Simulation summary

Within PBEsol, TaCo2 in Fd-3m is found to have an electronic density of states near the Fermi level (within about 0.2 eV) of 1.566 states/eV per atom.
monoclinic Bi1 Sb1 Te3 in Cm (P = 1 GPa) was studied in r2SCAN (remark: doubtful), where its electronic density of states near the Fermi level (within about 0.2 eV) equals 0.037 states/eV per atom.
Within LDA, trigonal Se4 Sn1 W1 in P3m1 is found to have an electronic density of states near the Fermi level (within about 0.2 eV) of 0.299 states/eV per atom.
Within PBEsol, CuIn2SnO6 in P-6m2 (-0.5% biaxial strain in the (0001) plane) is found to have an electronic density of states near the Fermi level (within about 0.2 eV) of 0.262 states/eV per atom, a degree of spin polarisation around EF of 64.93 %, a maximum local spin moment of 0.543 μ_B, an energy relative to the unstrained structure of 0.622 meV/atom and an average in-plane normal stress (+ tensile, − compressive) of -1.249 GPa.
Within PBE, hexagonal C2 Zr3 in P63/mmc is found to have an electronic density of states near the Fermi level (within about 0.2 eV) of 0.217 states/eV per atom.
Within PBE, HfWTi3C5 in R3m (-1.5% biaxial strain in the (0001) plane) is found to have an electronic density of states near the Fermi level (within about 0.2 eV) of 0.214 states/eV per atom, an energy relative to the unstrained structure of 8.875 meV/atom and an average in-plane normal stress (+ tensile, − compressive) of -8.964 GPa.
SrCaAl2O6 in P4/mmm (+0.75% uniaxial strain along [001]) was studied in PBEsol, where its electronic density of states near the Fermi level (within about 0.2 eV) equals 0.636 states/eV per atom.
Within PBE+D3(BJ), hexagonal Nb1 S1 Se1 in P-6m2 is found to have an electronic density of states near the Fermi level (within about 0.2 eV) of 0.856 states/eV per atom.
Within LDA, As in Cmce is found to have an electronic density of states near the Fermi level (within about 0.2 eV) of 0.106 states/eV per atom.
Within r2SCAN, tetragonal ordered Sn0.5Ge0.5 in I-4m2 is found to have an electronic density of states near the Fermi level (within about 0.2 eV) of 0.417 states/eV per atom and a mean Fermi speed of 12.69 10⁵ m/s.
Zr2CSn MAX phase in P63/mmc was studied in WC+SOC, where its electronic density of states near the Fermi level (within about 0.2 eV) equals 0.404 states/eV per atom.
body-centered cubic Co was studied in PBE, where its electronic density of states near the Fermi level (within about 0.2 eV) equals 1.480 states/eV per atom, its mean Fermi speed equals 3.260 10⁵ m/s, its degree of spin polarisation around EF equals -79.87 % and its maximum local spin moment equals 1.811 μ_B. As measured, Co (Im-3m) has an ordered moment of 1.7 μB (film, for Co).
Within PBEsol+SOC, cubic Bi1 Hg1 Mg1 in F-43m is found to have an electronic density of states near the Fermi level (within about 0.2 eV) of 0.701 states/eV per atom.
Within PBE, orthorhombic As1 Co1 Cs2 I1 in Ima2 is found to have an electronic density of states near the Fermi level (within about 0.2 eV) of 0.629 states/eV per atom.
Within r2SCAN, trigonal Al3 Pt2 in P-3m1 is found to have an electronic density of states near the Fermi level (within about 0.2 eV) of 0.164 states/eV per atom and a Tm of 1812 K. In the lab, Al3 Pt2 (P-3m1) shows a melting point of 1527 °C.
orthorhombic Si2 Ti1 W1 in Pmc21 (+1.5% [010] uniaxial strain) was studied in r2SCAN, where its electronic density of states near the Fermi level (within about 0.2 eV) equals 0.661 states/eV per atom, its energy relative to the unstrained structure equals 3.347 meV/atom and its σ (uniaxial, tension positive) equals 5.143 GPa.
Within LDA, orthorhombic Al1 B4 Nb1 in Pmmm is found to have an electronic density of states near the Fermi level (within about 0.2 eV) of 0.225 states/eV per atom.
Within PBEsol, monoclinic Co2 In1 Sb1 in P21 (+0.75% [001] uniaxial strain) (remark: doubtful: the average over energy may be far from the value at the Fermi level itself, and can even change the other way) is found to have an electronic density of states near the Fermi level (within about 0.2 eV) of 0.602 states/eV per atom.
Within vdW-DF-cx, FeCoPdRh in Pmmm is found to have an electronic density of states near the Fermi level (within about 0.2 eV) of 1.070 states/eV per atom, a mean Fermi speed of 3.096 10⁵ m/s, a degree of spin polarisation around EF of -24.55 % and a maximum local spin moment of 2.878 μ_B.
trigonal C3 Ge2 Hf1 Si4 in P3m1 was studied in PBEsol, where its electronic density of states near the Fermi level (within about 0.2 eV) equals 0.245 states/eV per atom.
monoclinic Se4 Ta3 in C2/m was studied in PBE, where its electronic density of states near the Fermi level (within about 0.2 eV) equals 0.488 states/eV per atom.
rhombohedral As1 B1 Ga1 N1 in R3m (P = 2 GPa) was studied in LDA, where its electronic density of states near the Fermi level (within about 0.2 eV) equals 0.136 states/eV per atom.
Within PBE, Ni3Cd3Te4 in Pm is found to have an electronic density of states near the Fermi level (within about 0.2 eV) of 0.479 states/eV per atom.
Within PBE, trigonal Ag1 In1 O1 Te1 in P3m1 (same cell size and shape as AgInOSe) is found to have an electronic density of states near the Fermi level (within about 0.2 eV) of 0.432 states/eV per atom.